Computed values

scandium orthoaluminate [R3c], uniaxially strained by +1.2% along [11-20] by PBE → ⟨ε<sub>⊥</sub>⟩ -0.362 %
lithium indate [I4<sub>1</sub>/amd] by PBEsol (remark: without LO-TO splitting) → maximum zone-center phonon frequency (no LO-TO splitting) 544 cm^-1
Ti<sub>2</sub>SiGeO<sub>8</sub> [Imm2], (001)-plane biaxial strain: -3% by PET-OMat-S (machine-learned potential) → strain-induced change in total energy 19.64 meV atom⁻¹, mean in-plane normal stress in the tension-positive convention -11.27 GPa
Pb8STe7 [Pmmm] by PET-OMAD-S (machine-learned potential) → arithmetic mean of the Voigt and Reuss shear moduli 20.77 GPa, Young's modulus E in the Hill approximation 54.44 GPa
CaCu2Ge2 [I4/mmm], on the lattice of CeCu2Ge2 by PBEsol → ⟨d<sub>NN</sub>⟩ 2.561 Å, mean bond length between the Ca site and its 16 nearest neighbours 3.193 Å
MnFe3 [Cmmm] by PBE (remark: doubtful) → density of states within about 0.2 eV of the Fermi energy 1.774 states/eV per atom, average Fermi velocity 2.751 10⁵ m/s
BaHfN2 [R3m], +2.4% biaxial strain in the (0001) plane, other dimensions held by PBEsol → calculated smallest direct gap 2.196 eV; vs experimental value: unstrained BaHfN2 (P4/nmm): smallest direct gap 2.18 eV (298 K, diffuse reflectance)
1T-HfSe2 [P-3m1], -1.5% uniaxial strain along [11-20] by PET-OMat-S+D3(BJ) (machine-learned potential) (remark: without LO-TO splitting) → maximum zone-center phonon frequency (no LO-TO splitting) 223 cm^-1
ordered Ge<sub>0.25</sub>Si<sub>0.75</sub>O<sub>2</sub> [C2] by HSE06@PBE → calculated bandgap 6.58 eV
HgCdSTe [P-4m2] by Stillinger-Weber (force field) → softest optical mode frequency at q = 0 (negative if unstable) 45.07 cm^-1
Sb<sub>3</sub>As [R-3m], (0001)-plane biaxial strain: +1.5% by PBE → mean atomic volume 30.1 Å³ per atom
Nb<sub>2</sub>CN [P-3m1], (0001)-plane biaxial strain: -1% by PBEsol (remark: without LO-TO splitting) → maximum zone-center phonon frequency (no LO-TO splitting) 737 cm^-1
Zr<sub>8</sub>C<sub>3</sub>N<sub>5</sub> [Cm] by r2SCAN+rVV10 → density of states within about 0.4 eV of the Fermi energy 0.262 states/eV per atom
ZrSiC<sub>2</sub> [R3m] by SevenNet-l3i5 (machine-learned potential) → formation energy per atom 0.08 eV atom⁻¹
K2NiF4-type CoLa<sub>2</sub>O<sub>4</sub>, (110)-plane biaxial strain: -1% by PBE → total magnetic moment per atom 0.22 μB/atom
ordered Hf<sub>0.25</sub>Zr<sub>0.75</sub>N [Cmmm] by MS2 (remark: doubtful: it includes the strain energy of another functional's geometry) → formation energy per atom -1.87 eV atom⁻¹
SnMnN<sub>2</sub> [P3m1], (0001)-plane biaxial strain: +1.5% by LDA → calculated bandgap 0.00 eV
Al<sub>4</sub>B<sub>3</sub>P<sub>7</sub> [Cm] by PET-OMat-S+D3(BJ) (machine-learned potential) → mean atomic volume 16.1 Å³ per atom
NbW2MoSi8 [P2/m], +1% biaxial strain in the (010) plane, other dimensions held by LDA → density of states within about 0.4 eV of the Fermi energy 0.218 states/eV per atom, mean in-plane normal stress in the tension-positive convention 5.138 GPa
GeHfO<sub>3</sub> [Pm-3m], under 3 GPa by PBEsol (remark: doubtful) → orientationally averaged effective hole mass (harmonic average) 1.553 m_e
Sn<sub>2</sub>LaSrO<sub>6</sub> [R32] by SevenNet-l3i5 (machine-learned potential) → formation energy per atom -2.26 eV atom⁻¹
MoW<sub>2</sub>S<sub>6</sub>, ultrathin sheet by PBE+rVV10L → valence band maximum below the vacuum level 5.78 eV
cesium hexafluorostannate(IV) [Fm-3m] by r²SCAN → calculated bandgap 6.78 eV
Mg2GeO2S2 [Cm], +2.4% biaxial strain in the (001) plane, other dimensions held by MACE-MPA-0 (machine-learned potential) → strain-induced change in total energy 7.332 meV atom⁻¹, mean in-plane normal stress in the tension-positive convention 2.929 GPa